We ran r2SCAN meta-GGA on triclinic SnIn5As3Te (P1) and found that its mean atomic volume is 32 Å³/atom.

We ran PET-OMat-S (machine-learned potential) on tetragonal VTi2Ge2 (P4/mbm) and found that its mean atomic volume is 16 Å³/atom.

We ran SevenNet-l3i5 (machine-learned potential) on CsKO8Br2 (R-3m) and found that its mean atomic volume is 20 Å³/atom.

When monoclinic Ge5As (C2/m) is calculated with HSE06 hybrid DFT, the mean atomic volume is 19 Å³/atom.

When tetragonal NbZr2CN2 (I4/mmm) is calculated with PET-OMAD-S (machine-learned potential), the mean atomic volume is 12 Å³/atom.

When tetragonal Cu6Ag2Rh3Ni (I4mm) is calculated with SevenNet-0 (machine-learned potential), the mean atomic volume is 14 Å³/atom.

When orthorhombic CoRhMo2 (Pmmm) is calculated with optB88-vdW, the mean atomic volume is 14 Å³/atom.

We ran DFT (PBEsol) on tetragonal PbCd2GeP4 (I-4) and found that its mean atomic volume is 24 Å³/atom.

We ran DFT (PBEsol) on tetragonal AlGa3La (I4mm) and found that its mean atomic volume is 20 Å³/atom.

As measured, ZrO2 (P21/c) has a volume of 11.74 Å³/atom (diffraction). When orthorhombic ZrO2 (zirconia) (Pbcn) is calculated with r2SCAN meta-GGA, the mean atomic volume is 12 Å³/atom.

When orthorhombic Ni6Ti2Hf3Mg (Immm) is calculated with DFT (PBEsol), the mean atomic volume is 15 Å³/atom.

When monoclinic Ge3Te4 (C2/m) is calculated with r2SCAN meta-GGA, the mean atomic volume is 28 Å³/atom.

We ran PET-MAD-S 1.6 (machine-learned potential) on monoclinic Ti4SiGeW2C8 (Cm) and found that its mean atomic volume is 13 Å³/atom.

When PdAuAgSn2 (P3m1) is calculated with HSE06 hybrid DFT, the mean atomic volume is 21 Å³/atom.

We ran r2SCAN+rVV10 on monoclinic PtSn2ZrSe8 (C2) and found that its mean atomic volume is 25 Å³/atom.

When orthorhombic K2Cs2TeSe (Imma) is calculated with PET-OMat-S (machine-learned potential), the mean atomic volume is 45 Å³/atom.

When monoclinic Ni6Pt4CoFe3 (Pm) is calculated with DFT (PBEsol), the mean atomic volume is 12 Å³/atom.

When tetragonal CoRu4Hf5 (P4/mmm) is calculated with r2SCAN+rVV10, the mean atomic volume is 16 Å³/atom.

When hexagonal PtTmP (P-6m2) is calculated with PET-OMat-S (machine-learned potential), the mean atomic volume is 19 Å³/atom.

When orthorhombic Ru2Mn2ScLuSi4 (C222) is calculated with HSE06 hybrid DFT, the mean atomic volume is 16 Å³/atom.

We ran r2SCAN meta-GGA on orthorhombic HgAg2GeS2Se2 (Fmm2) and found that its mean atomic volume is 25 Å³/atom.

When Hf2Te3Se3 (Pm) is calculated with r2SCAN+D3(BJ), the mean atomic volume is 26 Å³/atom.

When La2Zn3Ga2 (C2/m) is calculated with DFT (PBEsol), the mean atomic volume is 21 Å³/atom.

When Ta5Si (Cmmm) is calculated with DFT (PBEsol), the mean atomic volume is 17 Å³/atom.

When monoclinic Ir7Co4Fe (P2/m) is calculated with DFT (PBEsol), the mean atomic volume is 13 Å³/atom.

Experiment gives NiSn (P63/mmc) a volume of 18.18 Å³/atom (diffraction). We ran DFT (PBEsol) on NiSn (P63/mmc) and found that its mean atomic volume is 17 Å³/atom.

Experimentally, LiGaO2 (Pna21) has a volume of 10.75 Å³/atom (diffraction). When tetragonal LiGaO2 (lithium gallate) (I-42d) is calculated with r2SCAN+D3(BJ)-ATM, the mean atomic volume is 11 Å³/atom.

When monoclinic In4Sb2Te9 (C2/m) is calculated with rev-vdW-DF2, the mean atomic volume is 32 Å³/atom.

We ran DFT (PBEsol) on tetragonal Al8IrTiHf (I4/mmm) and found that its mean atomic volume is 16 Å³/atom.

When rhombohedral Ta2Hf2C3 (R3m) is calculated with r2SCAN meta-GGA, the mean atomic volume is 13 Å³/atom.

We ran MACE-MPA-0+D3(BJ) (machine-learned potential) on triclinic Be2Ge2PSb2As (P1) and found that its mean atomic volume is 21 Å³/atom.

We ran PET-MAD-S 1.6 (machine-learned potential) on tetragonal RuNb2Si2 (P4/mbm) and found that its mean atomic volume is 15 Å³/atom.